Computed values

| Compound | Symmetry | Case | experimental value | Method | V/N [Å^3/atom] |
|---|---|---|---|---|---|
| Sb₂Te₃ | R3̄m | - | volume = 31.97 Å³/atom (302 K, diffraction) | r2SCAN+rVV10 | 33.0 |
| HfSiO₄ | C2/m | - | HfSiO4 (I41/amd): volume = 10.73 Å³/atom (diffraction) | DFT-PBEsol | 12.0 |
| Ru2Rh | Cmcm | -0.8% uniaxial strain along [100] | - | DFT-PBEsol | 13.3 |
| ordered Cd₀.₅Zn₀.₅O | P3m1 | - | - | DFT (LDA) | 13.4 |
| InPS₄ | I4̄ | biaxially strained by -1.5% in the (100) plane | unstrained InPS4 (I-4): volume = 23.87 Å³/atom (diffraction) | MACE-MPA-0 (machine-learned potential) | 25.0 |
| Cs3CuF5 | P4/mbm | +1.5% uniaxial strain along [110] | - | DFT-PBE | 24.1 |
| ZrTiAs2 | P-6m2 | P-6m2 order with 9% unlike pairs | - | BLYP | 20.1 |
| ScIn₂P₂As | P6̄m2 | - | - | DFT (LDA) | 26.5 |
| zinc-blende ZnSe | - | - | volume = 22.76 Å³/atom (diffraction) | Stillinger-Weber (force field) | 22.8 |
| B2 IrAl | Pm3̄m | - | - | DFT-PBE | 13.8 |
| tetragonal BiOCl | P4/nmm | under 8 GPa pressure | BiOCl (P4/nmm) at ambient pressure: volume = 18.49 Å³/atom (293 K, diffraction) | PET-OMat-S+D3(BJ) (machine-learned potential) | 16.9 |
| lonsdaleite Ge | - | biaxially strained by +2.4% in the (0001) plane | unstrained Ge (Fd-3m): volume = 22.64 Å³/atom (298 K, diffraction) | DFT (LDA) | 22.7 |
| cubic Laves phase LaAl₂ | - | - | - | PET-OMAD-S (machine-learned potential) | 21.6 |
| wurtzite BeO | P6₃mc | +3% uniaxial strain parallel to [0001] | unstrained BeO (P63mc): volume = 6.90 Å³/atom (diffraction) | Tersoff (force field) | 7.6 |
| Na₂GeO₃ | Cmc2₁ | under 20 GPa pressure | Na2GeO3 (Cmc21) at ambient pressure: volume = 13.83 Å³/atom (diffraction) | DFT-r2SCAN | 9.8 |
| CuInO₂ | Pna2₁ | - | CuInO2 (R-3m): volume = 13.60 Å³/atom (diffraction) | DFT-PBE | 17.8 |
| GeSi₂O₆ | C222 | biaxially strained by +2% in the (100) plane | - | PET-OMat-S (machine-learned potential) | 15.2 |
| hcp Re | P6₃/mmc | - | volume = 14.71 Å³/atom (diffraction) | DFT-PBEsol | 14.6 |
| Co2Pt3PdSi3 | Amm2 | +0.75% uniaxial strain along [100] | - | PET-OMat-S (machine-learned potential) | 13.9 |
| KCaBi | P4/nmm | - | - | SevenNet-0 (machine-learned potential) | 42.0 |
| ordered Ti₀.₅Hf₀.₅ | Pmm2 | - | - | PET-MAD-S 1.6 (machine-learned potential) | 19.9 |
| TeI₂ | P4₂/mnm | - | - | DFT (LDA) | 43.5 |
| monoclinic BaBiO₃ | C2/m | - | volume = 16.42 Å³/atom (diffraction) | DFT-PBEsol | 16.4 |
| Zn3As2 | Pn-3m | - | volume = 19.61 Å³/atom (diffraction) | PET-OMAD-S (machine-learned potential) | 20.0 |
| Sc₂VS₄Cl₂ | I4/mmm | - | - | DFT (LDA) | 26.4 |
| cubic AlAs | - | - | volume = 22.67 Å³/atom (diffraction) | optB88-vdW | 23.9 |
| ordered Sn₀.₅Si₀.₅ZrO₄ | Cmm2 | - | - | DFT-PBEsol | 11.3 |
| Sn3Ge | P-4m2 | -2.4% biaxial strain in the (001) plane | - | PW91 | 32.6 |
| Na2CuNbO4 | P-6m2 | at 6 GPa | - | MACE-MPA-0 (machine-learned potential) | 12.6 |
| cubic BaTiO₃ | Pm3̄m | under 2 GPa pressure | BaTiO3 (Pm-3m) at ambient pressure: volume = 12.86 Å³/atom (diffraction) | DFT (LDA) | 12.2 |
| SnSi₅ | P3m1 | biaxially strained by -1.2% in the (0001) plane | - | DFT-PBEsol | 21.8 |
| SiO₂ | Cc | +1% uniaxial strain parallel to [010] | unstrained SiO2 (Cc): volume = 14.65 Å³/atom (diffraction) | PBEsol+D3(BJ) | 13.2 |